First-principles data

According to r²SCAN+rVV10, Cd8Al in I4/mmm, No. 139 has an average volume per atom of 20.7 Å³/atom.
At the DFT (PBEsol) level, ZnCd5S4Te2 in P1, No. 1 shows an average volume per atom of 26.4 Å³/atom.
According to DFT (r2SCAN), ordered BaSe0.5S2.5 in C2, No. 5 has an average volume per atom of 29.2 Å³/atom.
According to DFT (r2SCAN), Sr2Mg2SeS3 in Pmm2, No. 25 has an average volume per atom of 24.1 Å³/atom.
At the hybrid DFT (HSE06) level, YZr2Ni2 in I4/mmm, No. 139 shows an average volume per atom of 20.0 Å³/atom.
At the hybrid DFT (HSE06) level, CuIr3 in Cmmm shows an average volume per atom of 13.6 Å³/atom.
At the DFT (PBEsol) level, YWN3 in R3c, No. 161 shows an average volume per atom of 12.0 Å³/atom.
At the DFT (PBEsol) level, Zn4OTe3 in P-43m, No. 215 (biaxially strained by +1.5% in the (001) plane) shows an average volume per atom of 23.2 Å³/atom.
At the hybrid DFT (HSE06) level, Ga2AlB2As5 in Cm, No. 8 shows an average volume per atom of 18.8 Å³/atom.
According to DFT (r2SCAN), AgF2H in P63/mmc has an average volume per atom of 14.0 Å³/atom.
According to GFN1-xTB (tight binding), ordered Ga0.5Al0.5As in Pmc2_1, No. 26 has an average volume per atom of 22.8 Å³/atom.
At the PET-OMat-S+D3(BJ) (machine-learned potential) level, CsKMg2SbAs in Imm2 shows an average volume per atom of 31.2 Å³/atom.
According to PET-OMat-S (machine-learned potential), Hf3Ru2Pt in P4/mmm, No. 123 has an average volume per atom of 17.5 Å³/atom.
At the DFT (LDA) level, WRuIrCu in Pmmm, No. 47 shows an average volume per atom of 13.4 Å³/atom.
At the DFT (LDA) level, ZrS2Br2 in C2/m (+2% biaxial strain in the (001) plane) shows an average volume per atom of 25.1 Å³/atom.
According to DFT (PBEsol), Mg2ScWO6 in R3 has an average volume per atom of 10.9 Å³/atom.
According to hybrid DFT (HSE06), BiNbO4 in C2/c, No. 15 has an average volume per atom of 13.1 Å³/atom. In experiments on BiNbO4 (P-1), the volume is 13.55 Å³/atom (diffraction).
According to hybrid DFT (HSE06), NaLa2TaO6 in P21/c (-0.8% biaxial strain in the (010) plane) has an average volume per atom of 13.8 Å³/atom.
According to GFN1-xTB (tight binding), Bi3SbSe2Te4 in R3m, No. 160 (uniaxial strain ∥ [1-100]: +1.5%) has an average volume per atom of 28.7 Å³/atom.
At the MS0 level, BeCdGeS2O2 in C2, No. 5 shows an average volume per atom of 16.1 Å³/atom.
At the DFT (r2SCAN) level, K2NiBr5 in I4mm, No. 107 shows an average volume per atom of 32.3 Å³/atom.
According to DFT (r2SCAN), FeTe in P6_3/mmc, No. 194 has an average volume per atom of 20.0 Å³/atom. Experiment gives it a volume of 17.67 Å³/atom (diffraction).
According to DFT (PBEsol), NaRhF6 in R-3, No. 148 has an average volume per atom of 15.3 Å³/atom.
At the DFT (LDA) level, Mo in Im-3m (-0.8% biaxial strain in the (111) plane) shows an average volume per atom of 15.0 Å³/atom. Experiment gives unstrained Mo (Im-3m) a volume of 15.57 Å³/atom (diffraction).
At the DFT (PBEsol) level, Ta2Li in P2_1/m, No. 11 shows an average volume per atom of 17.4 Å³/atom.
At the rev-vdW-DF2 level, ordered GaSe0.5S0.5 in R3m, No. 160 (biaxially strained by +2% in the (0001) plane) shows an average volume per atom of 23.9 Å³/atom.
According to PET-MAD-S 1.6 (machine-learned potential), SrB2PtO6 in R-3 (at 2 GPa) has an average volume per atom of 11.4 Å³/atom.
At the DFT (r2SCAN) level, Y3ZrN4 in Cmmm, No. 65 shows an average volume per atom of 13.8 Å³/atom.
At the DFT (r2SCAN) level, PtNi2Cu3 in P-6m2, No. 187 shows an average volume per atom of 12.0 Å³/atom.
According to DFT (PBEsol), Nd2O3 in C2/m, No. 12 has an average volume per atom of 14.5 Å³/atom. As measured, Nd2O3 (P321) has a volume of 15.35 Å³/atom (diffraction).
According to DFT (LDA), ZnGePAs in R3m, No. 160 has an average volume per atom of 20.6 Å³/atom.
At the DFT (PBEsol) level, NiAs-type NbS in P6_3/mmc, No. 194 shows an average volume per atom of 15.1 Å³/atom. Measurements on NbS (P63/mmc) find a volume of 15.42 Å³/atom (diffraction).